At the r2SCAN+rVV10 level, substitutional phosphorus on the sulfur site in K$_2$Li$_2$SSe (P4mm, No. 99) (1-in-4 replacement) shows a theoretical largest eigenvalue gap in the neighborhood of the Fermi level of 1.997 eV and a theoretical HOMO-LUMO gap of 0.436 eV.

At the HSE06 hybrid DFT level, Cd$_7$S$_6$Se (R3m, No. 160) shows a theoretical largest eigenvalue gap in the neighborhood of the Fermi level of 1.688 eV and a theoretical HOMO-LUMO gap of 1.688 eV.

According to HSE06 hybrid DFT, a neutral lead vacancy (next to 4 Se and 2 Te) in Mg$_2$Pb$_2$Se$_3$Te (P1, No. 1) (32 atoms/cell) has a theoretical largest eigenvalue gap in the neighborhood of the Fermi level of 1.728 eV and a theoretical HOMO-LUMO gap of 0.000 eV.

According to HISS+SOC, a neutral Se vacancy (site 2 of 5) in Pb5SnSSe5 (P1) (36-atom cell) (remark: doubtful: the cells may differ in a second way, such as a distortion that only some of them made, so their differences needn't come from the stated change) has a theoretical largest eigenvalue gap in the neighborhood of the Fermi level of 0.413 eV and a theoretical HOMO-LUMO gap of 0.413 eV.

At the HISS level, a neutral platinum vacancy (6-fold site) in MnPt$_3$O$_6$ (Cmmm, No. 65) (30 atoms/cell) (remark: not the ground state) shows a theoretical largest eigenvalue gap in the neighborhood of the Fermi level of 0.388 eV, a theoretical HOMO-LUMO gap of 0.000 eV and a total magnetization of the cell of 11 μ_B.

At the HSE06 hybrid DFT level, SrCaMgPSb (Cc, No. 9) shows a theoretical largest eigenvalue gap in the neighborhood of the Fermi level of 1.493 eV and a theoretical HOMO-LUMO gap of 1.493 eV.

According to HSE06 hybrid DFT, substitutional yttrium on the ruthenium site in FeSi-type RuSi (1-in-16 replacement) has a theoretical largest eigenvalue gap in the neighborhood of the Fermi level of 0.307 eV and a theoretical HOMO-LUMO gap of 0.000 eV. Experimentally, undoped RuSi (P213) has a band gap of 0.31 eV (activated resistivity).

According to DD-r2SCANH, InAlPAs (P$\bar{4}$m2, No. 115) has a theoretical largest eigenvalue gap in the neighborhood of the Fermi level of 2.192 eV and a theoretical HOMO-LUMO gap of 2.192 eV.

At the r2SCAN+SOC level, substitutional scandium on the zirconium site in Zr$_2$Ni$_2$GaSb (Fdd2, No. 43) (1-in-8 replacement) shows a theoretical largest eigenvalue gap in the neighborhood of the Fermi level of 0.606 eV and a theoretical HOMO-LUMO gap of 0.000 eV.

According to HSE06 hybrid DFT, a neutral nitrogen vacancy (next to 4 In and 2 Sc) in YSc$_3$In$_2$N$_6$ (P2/m, No. 10) (24 atoms/cell) has a theoretical largest eigenvalue gap in the neighborhood of the Fermi level of 0.318 eV and a theoretical HOMO-LUMO gap of 0.000 eV.

At the HSE03 level, zircon-type ScVO$_4$ (I4$_1$/amd, No. 141) shows a theoretical largest eigenvalue gap in the neighborhood of the Fermi level of 3.987 eV and a theoretical HOMO-LUMO gap of 3.987 eV. As measured, ScVO4 (I41/amd) has an optical gap of 3.49 eV (77 K, lowest band of the luminescence excitation spectrum).

At the sX-LDA level, Mn substituting for Cd (site 3 of 5) in Cd5Hg2S6Se (Imm2) (1 in 10) shows a theoretical largest eigenvalue gap in the neighborhood of the Fermi level of 0.947 eV, a theoretical HOMO-LUMO gap of 0.947 eV, a total magnetization of the cell of 5 μ_B and a max. atomic spin moment m$_s$ of 4.662 μ_B.